| compound | symmetry | case | measured | method | result |
|---|---|---|---|---|---|
| Hg3Mg4Se7 | R3 | - | - | DFT-HSE06 | heat of formation -0.94 eV/atom |
| CGe3PbSi3 | No. 38 | - | - | PET-OMAD-S (machine-learned potential) | atomic volume 18.9 Å3/atom |
| Au4V | No. 12 | - | Au4V (I4/m): ordered moment 1 μB (for V, pulsed-field magnetization) | DFT-HSE06 | mean density of states in a window of roughly ±0.4 eV centred on EF 0.229 states/eV per atom; largest local spin magnetic moment μ_spin 2.565 Bohr magnetons |
| chalcopyrite InLiS2 | - | - | - | DFT-r2SCAN | lowest Γ-point phonon frequency excluding acoustic modes (imaginary reported as negative) 88.04 1/cm |
| HgS3SeZn3 | No. 6 | - | - | Stillinger-Weber (force field) | G_VRH 27.54 GPa; Hill-averaged Young's modulus 73.65 GPa; frequency of the highest optical mode at Γ in the computed cell 448.5 1/cm; VRH Poisson's ratio 0.337; longitudinal acoustic velocity (polycrystalline average) 4.546 km/s; isotropic aggregate VS 2.253 km/s |
| AgCd2Pt | No. 47 | in the Mg2PtAg lattice | - | DFT-PBEsol | mean density of states in a window of roughly ±0.2 eV centred on EF 0.308 states/eV per atom; mean carrier speed at the Fermi energy 9.545 10⁵ m/s; ħω_p (directional average) 7.561 eV; directionally averaged resistivity–mean free path product 9.892 10⁻¹⁶ Ω m² |
| Sc2PBi | P63/mmc | - | - | DFT (LDA) | atomic volume 21.1 Å3/atom |
| Mg2Zn3Al | R-3m | - | - | DFT-PBEsol | room-temperature resistivity 10.3 μΩ·cm |